Calculated properties

crystal, space group, case, measured, functional, remark, result
orthorhombic Ba₂Cu₃O₅, "Cmmm, #65", -, -, PBEsol+DMFT, -, maximum dynamically screened moment of a d shell in the paramagnetic state 0.367 μB; largest unscreened (instantaneous) d-shell local moment 0.908 μB; quasiparticle mass renormalization 3.268
orthorhombic GeSn₃TeSe₃, "Imma, #74", "Imma-ordered, unlike-pair fraction 50%", -, PET-OMAD-S (machine-learned potential), -, modulus of rigidity (Hill average) 24.51 GPa; Young's modulus (Voigt–Reuss–Hill average) 64.24 GPa; maximum zone-centre vibrational frequency of the computational cell 168.9 1/cm; ν_VRH 0.310; longitudinal sound speed in the polycrystalline material 3.773 km s⁻¹; transverse sound velocity vt of the polycrystalline aggregate 1.978 km s⁻¹
monoclinic C₆H₄S₄, "P2₁/c, #14", at a pressure of 6 GPa, -, r2SCAN+rVV10, -, electron effective mass m* 0.92 m₀
trigonal PtSnMoS₆, "P3m1, #156", -, -, RPA@r2SCAN, -, E_form -0.5 eV/atom
cubic CuCr₅Se₈, "F4̄3m, #216", -, -, MACE-MPA-0 (machine-learned potential), -, volume per atom 21 Å^3/atom
tetragonal Fe₂ZnSi, "P4/mmm, #123", -, -, TPSS, -, net magnetization 0.4 Bohr magnetons per atom
Hf2ZrS4Te2, P3m1, -, -, r2SCAN+D3(BJ), -, volume per atom 25 Å^3/atom
tetragonal SrCuSF, "P4/nmm, #129", -2.4% uniaxial strain parallel to [001], unstrained SrCuSF (P4/nmm): band gap = 3.1 eV, HSE06, -, calculated energy gap 2.9 eV
rhombohedral HfSc₃Ru₆Ni₂, "R3m, #160", -, -, PET-OMat-S (machine-learned potential), -, softest optical mode frequency at q = 0 (negative if unstable) 72.56 1/cm
tetragonal CuHg₂AlSe₄, "I4̄2m, #121", -, -, PET-OMat-S (machine-learned potential), -, softest optical mode frequency at q = 0 (negative if unstable) 29.36 1/cm
K3MnCl5, I4/mcm, spins alternating (101) planes, -, HISS, -, calculated Eg (direct) 6.344 eV; largest on-site spin moment 4.481 μB
rhombohedral Ga₅Al₂P₃Sb₄, "R3m, #160", -, -, SOGGA, -, E_form -0.1 eV/atom
hexagonal IrSb, "P6₃/mmc, #194", -, -, PBEsol, -, Debye temperature from elastic wave velocities 274.6 K
rhombohedral perovskite BiAlO₃, -, "+2.4% [112̄0] uniaxial strain, lateral dimensions fixed", -, MGGAC, -, calculated Eg (direct) 3.552 eV
CdZr3Se, Cmcm, -, -, r²SCAN, -, K0 103 GPa
α-strontium metasilicate, "C2/c, #15", -, -, TASK, -, calculated energy gap 7.4 eV
orthorhombic LaInS₃, "Cmc2₁, #36", -, -, r²SCAN, -, calculated Eg (direct) 2.101 eV
Pb4GeS2Se3, R-3m, -1% biaxial strain in the (11-20) plane, -, SevenNet-l3i5 (machine-learned potential), -, volume per atom 27 Å^3/atom
cubic Zn₂Pd₆B, "Fm3̄m, #225", -, -, PBEsol, -, DOS within ~0.2 eV of EF 0.535 states/eV per atom; modulus of rigidity (Hill average) 52.33 GPa; Young's modulus (Voigt–Reuss–Hill average) 143.2 GPa; stiffness matrix element C11 229.5 GPa; stiffness matrix element C12 156.9 GPa; stiffness matrix element C44 66.90 GPa
tetragonal Sr₄Zr₃O₁₀, "I4/mmm, #139", +3% uniaxial strain parallel to [100], -, rigid-ion Morse (force field), -, strain-induced change in total energy 12.33 meV/atom; axial stress under uniaxial loading (tensile positive) 8.308 GPa
monoclinic TeSO₄, "C2/c, #15", at a pressure of 2 GPa, -, HSE06+D3, -, calculated energy gap 3.8 eV
monoclinic LiYBr₄, "P2/m, #10", -, -, HSE06+D3, -, min. Y–1NN distance 2.740 angstrom; distance from yttrium to the furthest atom in its first coordination sphere 2.819 angstrom
orthorhombic AgZn₅, "Cmmm, #65", (001)-plane biaxial strain: +2.4%, -, r²SCAN, -, DOS within ~0.2 eV of EF 0.271 states/eV per atom; average in-plane stress (tensile positive) 1.493 GPa
monoclinic AgAu₇CuSn₂, "Cm, #8", -0.75% uniaxial strain parallel to [100], -, HSE06, -, DOS within ~0.4 eV of EF 0.268 states/eV per atom; strain-induced change in total energy 0.066 meV/atom; axial stress under uniaxial loading (tensile positive) -0.181 GPa
palladium (Pd), -, (111)-plane biaxial strain: +1.5%, unstrained Pd (Fm-3m): volume = 14.71 Å³/atom (diffraction), GFN1-xTB (tight binding), -, volume per atom 16 Å^3/atom
monoclinic C₅H₅ClIN, "P2₁/m, #11", -0.75% uniaxial strain parallel to [001], "unstrained C5H5ClIN (P21/m): volume = 14.63 Å³/atom (295 K, diffraction)", rVV10, -, volume per atom 14 Å^3/atom
trigonal In₄Ga₂N₃As₃, "P3m1, #156", (0001)-plane biaxial strain: +1.5%, -, PET-OMat-S (machine-learned potential), -, strain-induced change in total energy 3.044 meV/atom; average in-plane stress (tensile positive) 1.560 GPa
hexagonal FeCo₄Mn, "P6/mmm, #191", -, -, LDA+SOC, doubtful, DOS within ~0.2 eV of EF 1.321 states/eV per atom; largest on-site spin moment 2.450 μB; maximum absolute site-resolved orbital moment m_orb 0.049 μB
rutile vanadium(IV) oxide, -, +2.4% uniaxial strain parallel to [110], -, PBEsol, -, net magnetization 0.3 Bohr magnetons per atom
orthorhombic Fe₃Pd₃Co₂, "Pmmm, #47", -, -, TPSS, -, DOS within ~0.2 eV of EF 0.755 states/eV per atom; spin polarization P close to the Fermi level -63.71 %; largest on-site spin moment 3.016 μB
trigonal B₃P₂As, "P3m1, #156", -, -, HSE12, -, calculated energy gap 2.0 eV
tetragonal BaLa₅S₈, "I4̄, #82", -, -, r²SCAN, -, K0 70 GPa